DFT results

Compound	Symmetry	System	Theory	Remark	Result	lab value
GaZn2Zr	No. 225	-	GGA-PBEsol	-	E_f -0.1 eV atom⁻¹	-
zinc-blende BeSe	-	-0.5% biaxial strain in the (001) plane	r²SCAN	-	average volume per atom 17 Å³/atom	-
γ-Ni2SiO4	-	+1.6% biaxial strain in the (110) plane	SevenNet-0 (machine-learned potential)	without LO-TO splitting	maximum zone-center phonon frequency (no LO-TO splitting) 771 cm⁻¹	unstrained Ni2SiO4 (spinel, Fd-3m): highest zone-centre phonon = 849 cm⁻¹ (Raman)
Zn2Ag2SrBa	No. 164	-	r²SCAN	-	unit-cell parameter a 4.634 Å; unit-cell parameter c 8.856 Å; density 5.761 g/cm³; ⟨d_NN⟩ 2.941 Å	-
Ca2Co3Au	R-3m	-	GGA-PBEsol	without LO-TO splitting	maximum zone-center phonon frequency (no LO-TO splitting) 242 cm⁻¹	-
Ga2CO	No. 115	-	rSCAN	-	calculated minimum direct energy gap 1.377 eV	-
Hf3NbCN3	Pm-3m	-	SOGGA	-	lowest optical phonon frequency at Γ (imaginary shown as negative) 147.8 cm⁻¹	-
Ta2CSi	No. 31	-	MACE-MPA-0 (machine-learned potential)	without LO-TO splitting	maximum zone-center phonon frequency (no LO-TO splitting) 546 cm⁻¹	-
Pb3Cu2GeAs6	No. 1	-	MACE-MPA-0 (machine-learned potential)	-	incompressibility 49 GPa	-
CdAg2SiSSe3	No. 8	-	r²SCAN	-	CBM effective mass 0.14 mₑ	-
Mo3RuCN	No. 44	-	GGA-PBEsol	-	calculated band gap 0.0 eV	-
Ta2ZrSi6	C222	-	GGA-PBEsol	-	average volume per atom 15 Å³/atom	-
SrPtAgGe2	I-4m2	-	HSE	-	E_f -0.5 eV atom⁻¹	-
SnGe7C4	C2	-	PET-MAD-S 1.6 (machine-learned potential)	-	maximum zone-centre vibrational frequency of the computational cell 674.9 cm⁻¹	-
Cu2SiO3	No. 36	+1.6% biaxial strain in the (100) plane	rVV10	-	b-axis length 6.502 Å; unit-cell parameter c 5.405 Å; density 4.194 g/cm³; ⟨d_NN⟩ 1.741 Å; shortest Cu–neighbor distance in the first coordination shell 1.917 Å; maximum first-shell Cu–neighbour separation r_max 1.917 Å	-
SnTlI3	No. 148	-	LDA	-	calculated minimum direct energy gap 1.929 eV	-
LaAg2Ca	No. 225	on the lattice of CaMg2La	GGA-PBEsol	-	calculated band gap 0.0 eV	-
chalcopyrite AlAgSe2	-	+1% uniaxial strain along [100]	GGA-PBEsol	-	average volume per atom 24 Å³/atom	unstrained AlAgSe2 (I-42d): volume = 23.83 Å³/atom (diffraction)
luzonite-type GaIn3As4	No. 215	-	GGA-PBEsol	without LO-TO splitting	maximum zone-center phonon frequency (no LO-TO splitting) 228 cm⁻¹	-
VW2TaP4	No. 187	-	PET-OMat-S (machine-learned potential)	-	incompressibility 203 GPa	-
AgZnPO4	I-4	-0.8% biaxial strain in the (001) plane	GGA-PBEsol	-	static dielectric constant ε_0 7	-
ZrAg2Cl6	No. 148	+1% biaxial strain in the (0001) plane	PET-MAD-S 1.6+D3(BJ) (machine-learned potential)	-	average volume per atom 25 Å³/atom	-
ZrTi3N2	Imma	at 2 GPa	r²SCAN	-	lowest optical phonon frequency at Γ (imaginary shown as negative) 67.56 cm⁻¹	-
In2CsRbSe4	No. 187	on the lattice of RbCsSc2Se4	HSE	-	calculated band gap 2.1 eV	-
Ga4P2AsSb	No. 111	-	GGA-PBEsol	without LO-TO splitting	maximum zone-center phonon frequency (no LO-TO splitting) 331 cm⁻¹	-
SrNa2GeBr6	No. 146	-	r²SCAN+rVV10+SOC	-	calculated minimum direct energy gap 3.884 eV	-
LaCu2InO4	P-3m1	+3% biaxial strain in the (0001) plane	r²SCAN	without LO-TO splitting	maximum zone-center phonon frequency (no LO-TO splitting) 705 cm⁻¹	-
ZnTe	No. 181	+2.25% uniaxial strain along [0001], other dimensions held	LAK	-	calculated minimum direct energy gap 0.997 eV	unstrained ZnTe (zinc blende, F-43m): band gap = 2.25 eV
MgTi2O4	Cmcm	-	HSE	-	E_f -2.9 eV atom⁻¹	-
RbCN	Pmmn	-	LDA	-	average volume per atom 24 Å³/atom	-
8H-ZnS	No. 186	-	r²SCAN+D4	-	average high-frequency dielectric constant 5.419; polarization-averaged long-wavelength refractive index 2.328; refractive index difference n_e − n_o 0.006	ZnS (phase not stated): refractive index = 2.356 (Ag-activated); ZnS (wurtzite, P63mc): size of the birefringence = 0.004 (single crystal, at 1400 nm); ZnS (zincblende, F-43m): electronic permittivity = 5.14
CdZnSSe	No. 25	-	HSE	-	calculated band gap 2.0 eV	Cd0.5Zn0.5S0.5Se0.5 (wurtzite, P63mc): band gap = 2.45 eV (film, 300 K, optical transmission)